Calculated properties

| Compound | Symmetry | Method | Volume per atom [Å3/atom] | expt. |
|---|---|---|---|---|
| monoclinic Nb6C5 | C2/m | r²SCAN | 12.2 | volume = 12.00 Å³/atom (diffraction) |
| CsCl-type CsF | - | r²SCAN | 24.0 | CsF (Fm-3m): volume = 27.11 Å³/atom (diffraction) |
| Pd3Te4 | C2/m | r2SCAN+rVV10 | 23.2 | - |
| Mg3Nb2O8 | C2/m | r²SCAN | 11.8 | - |
| MgCd3Te4 | I-42m | r2SCAN+rVV10 | 34.3 | - |
| ScHf4N5 | R-3m | GGA-PBEsol | 11.3 | - |
| Ra3Tm2O6 | I4/mmm | r²SCAN | 19.1 | - |
| Cr3IrN | Pm-3m | r²SCAN | 11.7 | - |